Crystal	Symmetry	Case	Theory	Result	experiment
OsAl2	I4/mmm	-0.5% biaxial strain in the (110) plane	DFT (PBEsol)	lattice parameter a 3.152 Å; lattice constant c 8.247 Å; theoretical density 9.899 g/cm^3; mean nearest-neighbour distance 2.591 Å; minimum first-shell distance around Os 2.591 Å; longest Os bond length in the first coordination shell 3.152 Å	unstrained OsAl2 (MoSi2 type, I4/mmm): a = 3.162, c = 8.302 Å
rock-salt ScN	Fm-3m	-	DFT (PBEsol)	lattice parameter a 4.473 Å; theoretical density 4.377 g/cm^3; mean nearest-neighbour distance 2.236 Å; minimum first-shell distance around Sc 2.236 Å; longest Sc bond length in the first coordination shell 2.236 Å	a = 4.509 Å (diffraction), density = 4.21 g/cm³ (B1)